First-principles data

crystal & space group & case & functional & remark & result & experiment \\
\hline
(1-11)-oriented Lu$_7$Bi$_8$AlO$_{32}$ surface & C2, No. 5 & - & r2SCAN & may be polar & surface energy 1.2 J/m² & - \\
Li$_3$TeSe$_3$Cl & R3m, No. 160 & - & r2SCAN+rVV10 & - & incompressibility 23 GPa & - \\
SrNiSn$_2$ & Cmcm, No. 63 & - & r2SCAN & - & average volume per atom 24 Å3/atom & - \\
Nb2O5 & C2/m & - & HSE06 & - & calculated minimum direct band gap 4.29 eV; calculated fundamental gap including spin–orbit effects 4.14 eV; D$_{calc}$ 3.55 g/cc; signed distance to the hull of all other phases (positive above) 84 meV atom⁻¹ & Nb2O5 (orthorhombic, Pbam): band gap 3.5 eV; Nb2O5 (phase not stated): band gap 3.4 eV (n-type), density 4.55 g/cm³ \\
HgZn$_2$Te$_3$ & Cc, No. 9 & - & HSE06 & - & ΔH$_f$ -0.5 eV/atom & - \\
ScSe$_2$S & P2$_1$/m, No. 11 & - & HSE06 & - & calculated energy band gap 0.0 eV & - \\
CuAl2-type CrSb$_2$ & - & without spin polarization & r2SCAN & - & calculated energy band gap 0.0 eV & CrSb2 (orthorhombic marcasite, Pnnm): band gap 0.14 eV (electrical resistivity) \\
(311)-oriented Heusler Ni$_2$NbGa surface & Fm-3m, No. 225 & without spin polarization & r2SCAN+rVV10 & - & surface energy 2.5 J/m² & - \\
SrV$_4$O$_9$ & P4/n, No. 85 & window: 850 1150 & r2SCAN+U & - & strongest IR peak position (850–1150 cm⁻¹) 995 cm⁻¹; IR intensity of the strongest mode between 850 and 1150 cm⁻¹ 2233 km/mol per formula unit; volume-normalised total infrared band strength in the range 850–1150 cm⁻¹ 13.24 km/mol per Å³; strength of the most intense infrared absorption line from 850 to 1150 cm⁻¹, normalised to the whole-spectrum total 24 %; maximum zone-center phonon frequency without the nonanalytic correction 1035 cm⁻¹ & - \\
(110)-oriented Sr$_3$CaMn$_3$TiO$_{12}$ surface & Pma2, No. 28 & - & r2SCAN & - & surface energy 1.3 J/m² & - \\
TiTa$_3$Nb$_6$ & P2$_1$/m, No. 11 & - & r2SCAN & - & incompressibility 172 GPa & - \\
(110)-oriented Mg$_2$SnSiAs$_4$ surface & I-4, No. 82 & - & r2SCAN+rVV10 & - & surface energy 0.8 J/m² & - \\
Pb$_2$O$_3$ & P2$_1$/c, No. 14 & - & HSE06 & - & calculated minimum direct band gap 2.18 eV & - \\
RbNbSBr4 & C2 & - & r2SCAN & - & magnetic moment 0.0 μB per atom & - \\
NbNi & R-3m, No. 166 & - & r2SCAN+rVV10 & - & average volume per atom 14 Å3/atom & - \\
wurtzite InAs & P63mc & Cd on In's site & the study of a defect (r2SCAN, against HSE06's band edges) & - & energy of formation of the defect with the Fermi energy at the gap centre, in the growth limit that favours it 0.50 eV & - \\
ilmenite-type MgSnO3 & R-3 & - & r2SCAN & - & D$_{calc}$ 5.63 g/cc; signed distance to the hull of all other phases (positive above) 9 meV atom⁻¹; cohesive energy per atom 4.99 eV/atom & - \\
MnCo$_4$Ge$_6$ & I-42m, No. 121 & - & r2SCAN & - & calculated energy band gap 0.0 eV & - \\
Ca$_2$Mn$_3$O$_8$ & C2/m, No. 12 & - & r2SCAN, with HSE06's ε∞ & - & top of the phonon spectrum at Γ with the LO–TO correction applied 740 cm⁻¹ & - \\
(01-12)-oriented Ti$_3$Bi$_2$ surface & R-3m, No. 166 & - & r2SCAN & - & vacuum work function 4.0 eV & - \\
HfAl2Ge & I4/mmm & (112) surface & r2SCAN & - & adsorption energy E$_{ads}$ of F at the r2SCAN level -1.708 eV & - \\
Cu2CdGeTe2S2 & C2 & (100) surface & r2SCAN+rVV10 & may be polar & surface energy 0.9 J/m² & - \\
MnGe$_2$Se$_4$ & R-3m, No. 166 & neutral Ge vacancy defect, under germanium-rich conditions & r2SCAN & - & ΔE$_f$ 1.1 eV & - \\
Ag$_4$AlIr$_3$(SO$_4$)$_8$ & C2/m, No. 12 & - & HSE06 & - & ΔH$_f$ -1.2 eV/atom & - \\
Ga$_3$Sb(NO$_2$)$_4$(NO$_3$)$_{16}$ & I-4, No. 82 & - & HSE06+D3 & - & calculated energy band gap 3.0 eV & - \\
Na2AuSb2 & C2/m & - & r2SCAN+rVV10 & - & D$_{calc}$ 6.27 g/cc; signed distance to the hull of all other phases (positive above) 18 meV atom⁻¹; cohesive energy per atom 2.73 eV/atom; N(E$_F$) 0.30 per eV per atom & - \\
Ti$_4$ZnGa$_{11}$ & P4mm, No. 99 & - & r2SCAN & - & r²SCAN adsorption energy difference ΔE_H* − ΔE_S* 1.70 eV & - \\
(121)-oriented Na$_3$Mo$_2$N$_5$ surface & I4$_1$, No. 80 & - & r2SCAN & may be polar & surface energy 0.9 J/m² & - \\
(310)-oriented AgMgGaSe$_3$ surface & C222$_1$, No. 20 & - & r2SCAN+rVV10 & - & surface energy 0.5 J/m² & - \\
RbRe$_3$As$_2$ & C2/m, No. 12 & - & PBEsol & - & D$_{calc}$ 10.62 g/cc; signed distance to the hull of all other phases (positive above) 12 meV atom⁻¹; N(E$_F$) 0.35 per eV per atom & - \\
NiPdSi & P-62m, No. 189 & - & r2SCAN & - & magnetic moment 0.0 μB per atom & - \\
BaSb$_2$ & P2$_1$/m, No. 11 & - & r2SCAN+rVV10 & - & magnetic moment 0.0 μB per atom & - \\